Calculated properties

| crystal | symmetry | case | functional | remark | calculated band gap [eV] | expt. |
|---|---|---|---|---|---|---|
| orthorhombic vanadium boride (V₃B₄) | Immm | ε_[100] = +2%, uniaxial | HSE06 | - | 0.00 | - |
| monoclinic Sr₂YSbO₆ | C2/m | in the Sr₂ScSbO₆ lattice | HSE06 | - | 6.52 | - |
| In2Ga3As4Sb | R3m | -1% biaxial strain in the (0001) plane | r²SCAN+SOC | - | 0.00 | - |
| rhombohedral WSSe | R3m | - | r²SCAN+rVV10 | - | 1.09 | WSSe (R3m): optical gap = 1.84 eV (film, 1 layer, photoluminescence band centre) |
| MgHfIrZn | F-43m | - | r²SCAN+rVV10 | - | 0.00 | - |
| tetragonal titanium tin oxide (TiSnO₄) | I4₁md | - | r2SCAN | - | 2.20 | - |
| trigonal magnesium aluminum selenide (Mg₂Al₂Se₅) | P3̄m1 | - | HSEsol | - | 2.13 | - |
| tetragonal intermetallic HfCuAl | P4/nmm | in the HfCuSn lattice | AM05 | - | 0.00 | - |
| rhombohedral vanadium chromium sulfide (VCr₃S₆) | R3̄ | - | HSE06 | not the ground state | 1.41 | - |
| orthorhombic intermetallic Pd₄Cu | Fmmm | - | MS2 | - | 0.00 | - |
| trigonal SrCaPCl | P3m1 | - | HSE06 | - | 2.75 | - |
| cubic aluminum indium nitride (Al₃InN₄) | P4̄3m | - | PBE0 | - | 4.47 | - |
| monoclinic GeSi₇ | Cm | under biaxial strain of -2.4% in the (001) plane | LC-ωPBE | - | 4.96 | - |
| tetragonal Hf₂N₂S | I4/mmm | - | AM05 | - | 1.36 | - |
| rhombohedral sodium lutetium bromide (Na₃LuBr₆) | R3 | - | PBEsol | - | 4.37 | - |
| tetragonal intermetallic ScZrRu₂ | P4/mmm | - | PBEsol | - | 0.00 | - |